r²SCAN predicts that triclinic Au₂BeSiTeSe₃ (P1, triclinic) has an effective mass of electrons of 0.17 m₀.
HSE06 predicts that hexagonal hafnium tantalum phosphide (HfTa₆P₄) (P6̄m2, hexagonal) has a density of states within about 0.4 eV of the Fermi energy of 0.509 states/eV per atom.
r²SCAN predicts that MnSn4 (Fmmm) has a volume per atom of 25.3 Å³ per atom.
HSE06 gives GaAl3P2Sb2 (Cm) a calculated band gap E_g of 1.06 eV.
PET-OMat-S (machine-learned potential) predicts that monoclinic Al₂InPSb₂ (Cm, monoclinic) has a Debye temperature Θ_D from the average sound velocity of 275.1 K.
N12-SX gives hexagonal LiICl₂ (P6₃/mmc, hexagonal) (at p = 2 GPa) a photon energy at which the absorption coefficient reaches 10 μm⁻¹ of 4.567 eV, a reflectivity R(λ = 589 nm) of 12.45 %, an index of refraction at 589 nm of 2.090, an imaginary refractive index (589 nm) of 0.008, an index of refraction at 193 nm of 1.038 and an imaginary refractive index (193 nm) of 1.276.
HSE06 predicts that trigonal AuCd₂SnBi intermetallic (P3m1, trigonal) has a calculated band gap E_g of 0.00 eV.
PET-OMat-S (machine-learned potential) predicts that rhombohedral iron palladium selenide (FePdSe₄) (R3̄, rhombohedral) has a volume per atom of 18.3 Å³ per atom.
r²SCAN gives hexagonal dysprosium iron boride (DyFe₃B₂) (P6/mmm, hexagonal) (shear strain of +4.5% between the [112̄0] and [0001] directions) (remark: doubtful: a reported test of magnetic order or of stability may not show what is said of it) a net magnetization of 1.52 Bohr magnetons per atom.
vdW-DF gives monoclinic Y₂C₃N₆ (C2/m, monoclinic) (-1.2% (001) biaxial strain) a calculated minimum vertical band gap of 2.647 eV.
v2-sregTM predicts that orthorhombic ScGe₂ (scandium digermanide) (Cmcm, orthorhombic) (shear strain of +1.12% between the [100] and [001] directions) has a calculated band gap E_g of 0.00 eV. Experiment gives unstrained ScGe2 (Cmcm) a band gap of 0 eV (a metal, no gap).
PET-OMat-S (machine-learned potential) predicts that tetragonal VMo₇ intermetallic (P4/mmm, tetragonal) has an arithmetic mean of the Voigt and Reuss shear moduli of 105.0 GPa, a Young's modulus (Voigt–Reuss–Hill average) of 275.2 GPa, an elastic stiffness coefficient c11 of 376.1 GPa, an elastic stiffness coefficient c12 of 201.1 GPa, an elastic stiffness coefficient c13 of 150.1 GPa and an elastic stiffness coefficient c33 of 428.9 GPa.
GGA-PBEsol gives rhombohedral aluminum vanadium chromium nitride (Al₂VCr₂N₅) (R3m, rhombohedral) (at the lattice parameters of Hf₂VCr₂N₅) (remark: doubtful) a density of states within about 0.2 eV of the Fermi energy of 0.227 states/eV per atom, a spin polarization P close to the Fermi level of -66.76 % and a max. atomic spin moment m_s of 2.825 Bohr magnetons.
rev-vdW-DF2 gives B2 AlPd (Pm3̄m, cubic) (+0.5% [111] uniaxial strain) a density of states within about 0.2 eV of the Fermi energy of 0.317 states/eV per atom, an average v_F of 10.51 10⁵ m/s, an elastic strain energy of 0.230 meV per atom and a uniaxial stress (tension positive) of 1.077 GPa.
vdW-DF-C09 predicts that monoclinic ordered Al₂Te₁.₅S₁.₅ (Cm, monoclinic) has a volume per atom of 27.2 Å³ per atom.
GGA-PBEsol gives tetragonal Ti₂ZnGa intermetallic (P4/mmm, tetragonal) a density of states within about 0.2 eV of the Fermi energy of 0.915 states/eV per atom, an average v_F of 2.600 10⁵ m/s, an arithmetic mean of the Voigt and Reuss shear moduli of 57.27 GPa, a Young's modulus (Voigt–Reuss–Hill average) of 149.4 GPa, an elastic stiffness coefficient c11 of 184.0 GPa and an elastic stiffness coefficient c12 of 80.93 GPa.